1. TiNiO3 [R3c, rhombohedral]: WC (remark: not the ground state) net spin moment 0.4 Bohr magnetons per atom [observed: TiNiO3 (R-3): saturation moment per atom = 0.446 μB (in a saturating field, 1.5 K, pulsed-field magnetisation)]
2. Sc3S4 [P-1, triclinic], chlorine replacing sulfur (ClS) (4-fold site), 1-in-16 replacement: LDA DOS within ~0.4 eV of EF 0.352 states/eV per atom
3. VNbCSn [P-3m1, trigonal]: r²SCAN lattice constant a 3.192 Å, unit-cell parameter c 13.36 Å
4. Ca2Pt3NiGe4 [P-4m2, tetragonal]: r²SCAN+rVV10 DOS within ~0.4 eV of EF 0.460 states/eV per atom
5. CaIn2Ir4Ge4 [I-42m, tetragonal]: r²SCAN+D3(BJ) cell volume per atom 19 Å^3/atom
6. CuBi [Pmma, orthorhombic], two-dimensional crystal, 1-layer: r²SCAN+D3(BJ) formation energy per atom 0.2 eV per atom
7. La2HfZrPt2(001) slab [Ibam, orthorhombic], d_slab = 7.0 Å: HISS DOS within ~0.2 eV of EF 0.847 states/eV per atom
8. TiPd4 [I4/m, tetragonal]: r²SCAN+SOC cell volume per atom 15 Å^3/atom
9. Hg3Se2Te [Cc]: Stillinger-Weber (force field) cell volume per atom 30 Å^3/atom
10. IrCoCu2Al6 [P3m1, trigonal]: HSE06 DOS within ~0.4 eV of EF 0.207 states/eV per atom
11. NaO2Br(010) slab [P2_1/c, monoclinic], d_slab = 5.7 Å: r²SCAN+SOC E_vac − E_VBM 4.6 eV
12. ThCd2(10-11) slab [P6/mmm, hexagonal], d_slab = 15.9 Å: HSE06 (remark: doubtful: it includes the strain energy of another functional's geometry) surface energy γ 0.9 J/m2
13. Ti2NbC [C2/m], (010) surface, 10.6 Å film: HISS (remark: doubtful: it includes the strain energy of another functional's geometry) surface energy γ 2.8 J/m2
14. TaPd2, film with its surfaces parallel to the (001) planes, film thickness ~12 Å: TM (remark: doubtful) DOS within ~0.2 eV of EF 0.750 states/eV per atom
15. WTi2Si2C5 [R3m, rhombohedral]: HSE06 DOS within ~0.4 eV of EF 0.226 states/eV per atom
16. Ga5AlP4Sb2 [Pmm2, orthorhombic], nitrogen replacing phosphorus (NP) (next to 4 Ga), 1-in-8 replacement: r²SCAN lattice constant a 3.959 Å, unit-cell edge length b 11.90 Å, unit-cell parameter c 5.592 Å, mean dopant–neighbour distance over the 4 closest atoms 2.042 Å, change in average atomic volume -4.110 %
17. YRu2Zn2C [P4/mmm, tetragonal]: AM05 DOS within ~0.4 eV of EF 0.470 states/eV per atom
18. Ga7P6As [R3m], Si substituting for Ga (site 6 of 7), 1 in 21: r²SCAN substitution energy 1.8 eV
19. ordered ScAs0.5Sb0.5(11-20) slab [R-3m, rhombohedral], d_slab = 5.9 Å: HSE06 (remark: doubtful: it includes the strain energy of another functional's geometry) surface energy γ 1.4 J/m2
20. TaVB4(11-20) slab [P6/mmm, hexagonal], d_slab = 7.6 Å: optPBE-vdW DOS within ~0.2 eV of EF 0.314 states/eV per atom
21. TaW4Mo [P2_1/m, monoclinic]: r²SCAN formation energy per atom -0.1 eV per atom
22. CuAlTe2 [I-42d], Pd substituting for Al, 1 in 8: r²SCAN lattice constant a 6.048 Å, unit-cell parameter c 11.91 Å, mean dopant–neighbour distance over the 4 closest atoms 2.619 Å, change in average atomic volume -0.613 %
23. TaNb7N5 [Amm2, orthorhombic], neutral niobium-site vacancy (VNb) (site 4 of 4), 26 atoms per supercell, pure elements as reference: r²SCAN+SOC (remark: doubtful: it includes the strain energy of another functional's geometry) defect formation energy 2.3 eV
24. LaInZnTe2Se [Pm]: r²SCAN hole eff. mass (directional harmonic avg.) 0.583 m_0, GH 12.93 GPa, E_VRH 31.64 GPa, energy relative to the composition-weighted average of LaInZnTe3 and LaInZnSe3 in their P21/m forms 11.18 meV per atom, νH 0.223, polycrystalline P-wave velocity 2.632 km/s